Computed values

Within DFT (r2SCAN), tetragonal LaO3Sr2 (space group I4/mmm) is found to have a mass density of 5.87 g/cc, a ΔE vs. competing phases of 62 meV/atom, a cohesive energy Ec of 5.63 eV atom⁻¹ and a D(EF) of 0.22 per eV per atom.

Within r2SCANh, trigonal B2O3 (boron oxide) (space group P32) is found to have a net spin moment of 0.00 μB/atom.

triclinic BInMnO5 (space group P-1) was studied in r2SCAN+U, where its largest site-resolved magnetic moment equals 2.54 Bohr magnetons, its magnetisation μ0M equals 0.00 T and its ferromagnetic stabilization energy relative to the lowest competing magnetic order equals -1 meV per magnetic atom.

Within DFT (r2SCAN), orthorhombic AgRuV2 (space group Cmmm) is found to have an average volume per atom of 14.4 A^3/atom.

cubic Ga7Pt4 (space group Fd-3m) was studied in DFT (r2SCAN), where its mass density equals 10.33 g/cc, its ΔE vs. competing phases equals 110 meV/atom, its cohesive energy Ec equals 4.41 eV atom⁻¹ and its D(EF) equals 0.38 per eV per atom.

Within diffusion Monte Carlo on cohesion (with LDA's fixed nodes), tetragonal Cs4HI3O (space group P4mm) is found to have a cohesive energy E_coh from diffusion quantum Monte Carlo of 3.05 eV atom⁻¹.

Within DFT (r2SCAN), WC-type vanadium nitride(11-22) is found to have a surface energy γ of 3.36 J m⁻².

monoclinic Bi2GaSnTe6 (space group P21/m) was studied in r2SCAN+rVV10, where its formation energy equals -0.27 eV atom⁻¹.

Within r2SCAN+rVV10, monoclinic GePt3Se5 (space group Cm) is found to have a mass density of 9.14 g/cc, a ΔE vs. competing phases of 35 meV/atom, a cohesive energy Ec of 4.46 eV atom⁻¹ and a D(EF) of 0.14 per eV per atom.

Within r2SCAN+rVV10, tetragonal Be2CN2O (space group P-4m2) is found to have a net spin moment of 0.00 μB/atom.

Within r2SCAN+rVV10, triclinic Sb2Se7V (space group P-1) is found to have a formation energy of -0.37 eV atom⁻¹.

monoclinic Ba2LaO6W (space group P21/c) was studied in r2SCAN+U, where its formation energy equals -3.06 eV atom⁻¹.

InSbTe2 (space group R-3m) was studied in r2SCAN+rVV10, where its mass density equals 6.52 g/cc, its ΔE vs. competing phases equals 89 meV/atom, its cohesive energy Ec equals 2.81 eV atom⁻¹ and its D(EF) equals 0.05 per eV per atom.

Within r2SCAN+rVV10, orthorhombic BaVS3 (barium vanadium sulfide) (space group Cmcm) is found to have an average volume per atom of 23.7 A^3/atom. When it is measured, the volume is 21.73 Å³/atom (diffraction).

Within DFT (r2SCAN), rhombohedral As2BiMn4 (space group R-3m) is found to have a mass density of 6.86 g/cc, a cohesive energy Ec of 3.27 eV atom⁻¹ and a D(EF) of 0.25 per eV per atom.

Within r2SCAN+rVV10, orthorhombic Ga2Mg2N5P (space group Pna21) is found to have a formation energy of -0.99 eV atom⁻¹.

Within r2SCAN+rVV10, triclinic BiF7Ru (space group P-1) is found to have a formation energy of -2.27 eV atom⁻¹.

ScMgPS (space group Pnma) was studied in r2SCAN+rVV10, where its formation energy equals -1.58 eV atom⁻¹.

Ni2MoO5 (space group P-1) was studied in r2SCAN+U, where its largest site-resolved magnetic moment equals 1.67 Bohr magnetons, its magnetisation μ0M equals 0.00 T and its ferromagnetic stabilization energy relative to the lowest competing magnetic order equals -13 meV per magnetic atom.

The (001) surface of La2FeTiAsN3 (space group P4/nmm) was studied in DFT (r2SCAN), where its surface energy γ equals 1.13 J m⁻².

orthorhombic C2Mo2Ta (space group Pbcn) was studied in DFT (r2SCAN), where its mass density equals 11.05 g/cc, its ΔE vs. competing phases equals 32 meV/atom, its cohesive energy Ec equals 7.21 eV atom⁻¹ and its D(EF) equals 0.41 per eV per atom.

Within PBEsol+DMFT at 600 K with a fixed double counting, paramagnetic, CaCo2P2 (space group P4/nmm) is found to have a calculated paramagnetic-phase band gap from dynamical mean-field theory of 0.0 eV, a DMFT mass renormalization of 1.41, a Sommerfeld parameter γ per f.u. in dynamical mean-field theory (DMFT) of 14.5 mJ/(mol K²), a maximum DMFT instantaneous local moment √⟨m_z²⟩ of 1.42 Bohr magnetons and a maximum single-axis long-lived local moment of the paramagnetic phase from DMFT of 0.31 Bohr magnetons.

Within DFT (r2SCAN), tetragonal GeN3PSr (space group I-4) is found to have a formation energy of -0.67 eV atom⁻¹.

Within r2SCAN+rVV10, rhombohedral BCs7O12Pb7 (space group R3) is found to have an average volume per atom of 25.7 A^3/atom.